Simulation summary

Q: What does DFT-PBEsol give for trigonal Si5NbAl2C4 (space group #156)?
A: The atomic volume is 11 Å^3/atom.

Q: What does DFT-PBEsol give for triclinic BaSbH (space group #1) (biaxially strained by -3% in the (010) plane)?
A: The atomic volume is 27 Å^3/atom.

Task: estimate the PET-OMat-S (machine-learned potential) result for hexagonal TlYbSe2 (thallium ytterbium selenide) (space group #194).
Answer: atomic volume 29 Å^3/atom

Task: estimate the DFT-r2SCAN result for CsNaMgPb (space group Ama2).
Answer: atomic volume 42 Å^3/atom

Q: What does DFT-PBEsol give for Hf5Ga2C3 (space group R-3m)?
A: The atomic volume is 15 Å^3/atom.

Task: estimate the DFT-HSE06 result for orthorhombic ScTiO3 (scandium titanium oxide) (space group #31).
Answer: atomic volume 10 Å^3/atom

Q: What does BEEF-vdW give for orthorhombic K2PdO2 (potassium palladium oxide) (space group #71)?
A: The atomic volume is 17 Å^3/atom.

Task: estimate the DFT-PBEsol result for tetragonal V2PtAuNi8 intermetallic (space group #115).
Answer: atomic volume 12 Å^3/atom

Q: What does DFT-PBEsol give for trigonal Ta2Ti3C2N3 (space group #156)?
A: The atomic volume is 10 Å^3/atom.

Q: What does optPBE-vdW give for rhombohedral Ga3Al2P4As (space group #160)?
A: The atomic volume is 22 Å^3/atom.

Task: estimate the rev-vdW-DF2 result for rhombohedral Sn2GeSe6 (space group #148).
Answer: atomic volume 25 Å^3/atom

Q: What does SevenNet-0 (machine-learned potential) give for CsRb2ReO4 (space group P-421m)?
A: The atomic volume is 24 Å^3/atom.

Q: What does DFT-PBEsol give for tetragonal Sr2PtZn3Ga4 intermetallic (space group #115)?
A: The atomic volume is 20 Å^3/atom.

Q: What does DFT-r2SCAN give for stannite CZGS?
A: The atomic volume is 19 Å^3/atom.

Task: estimate the DFT-PBEsol result for monoclinic KC2N2I (space group #12) (uniaxial strain ∥ [010]: -1%).
Answer: atomic volume 25 Å^3/atom

Task: estimate the DFT (LDA) result for orthorhombic W2Si3C5 (space group #44) (uniaxial strain ∥ [010]: +3%) (remark: doubtful: the cells may differ in a second way, such as a distortion that only some of them made, so their differences needn't come from the stated change).
Answer: atomic volume 11 Å^3/atom

Task: estimate the DFT-r2SCAN result for trigonal Cu7Si2 (copper silicide) (space group #164).
Answer: atomic volume 12 Å^3/atom

Task: estimate the DFT-HSE06 result for Ba4Pt (space group Pm-3m).
Answer: atomic volume 53 Å^3/atom

Task: estimate the r²SCAN+D3(BJ) result for monoclinic HfTa2Pt2S10 (hafnium tantalum platinum sulfide) (space group #12) (P = 3 GPa).
Answer: atomic volume 19 Å^3/atom

Q: What does DFT-PBEsol give for monoclinic Sn2BiGaSe2S3 (space group #8)?
A: The atomic volume is 25 Å^3/atom.

Q: What does PET-OMat-S (machine-learned potential) give for cubic Fe5Al3 intermetallic (space group #229) (biaxially strained by -1% in the (001) plane)?
A: The atomic volume is 12 Å^3/atom.

Q: What does DFT-PBEsol give for monoclinic Co5Pd2Ni5 intermetallic (space group #12) (biaxially strained by -2% in the (010) plane)?
A: The atomic volume is 11 Å^3/atom.

Task: estimate the DFT-HSE06 result for orthorhombic HfGeW2Si2 (space group #38).
Answer: atomic volume 15 Å^3/atom

Q: What does vdW-DF-cx give for cubic CaZn intermetallic (space group #221)?
A: The atomic volume is 23 Å^3/atom.

Q: What does PET-OMAD-S (machine-learned potential) give for alpha-trilithium nitride (biaxially strained by +2% in the (0001) plane)?
A: The atomic volume is 11 Å^3/atom.
When unstrained Li3N (P6/mmm) is measured, the volume is 11.36 Å³/atom (diffraction).

Q: What does WC give for O3-sodium cobalt oxide (uniaxial strain ∥ [1-100]: -1%)?
A: The atomic volume is 9 Å^3/atom.

Q: What does DFT-PBEsol give for TiAl3-type TaPd3 (biaxially strained by -0.5% in the (110) plane)?
A: The atomic volume is 15 Å^3/atom.
Experimentally, unstrained TaPd3 (I4/mmm) has a volume of 15.01 Å³/atom (diffraction).

Q: What does DFT-r2SCAN give for CaAl2S4 (space group I422)?
A: The atomic volume is 22 Å^3/atom.

Q: What does DFT-r2SCAN give for rhombohedral Fe3SnGe (iron tin germanide) (space group #166) (ferromagnetic alignment) (remark: doubtful)?
A: The atomic volume is 15 Å^3/atom.

Task: estimate the MACE-MPA-0 (machine-learned potential) result for monoclinic NiAuIn3 intermetallic (space group #10).
Answer: atomic volume 21 Å^3/atom

Task: estimate the DFT-r2SCAN result for cubic Li2RhGa intermetallic (space group #216) (biaxially strained by +2.4% in the (001) plane).
Answer: atomic volume 13 Å^3/atom
Measurements on unstrained Li2RhGa (F-43m) find a volume of 13.72 Å³/atom (diffraction).

Q: What does DFT-PBEsol give for orthorhombic ScWO4 (scandium tungsten oxide) (space group #65)?
A: The atomic volume is 11 Å^3/atom.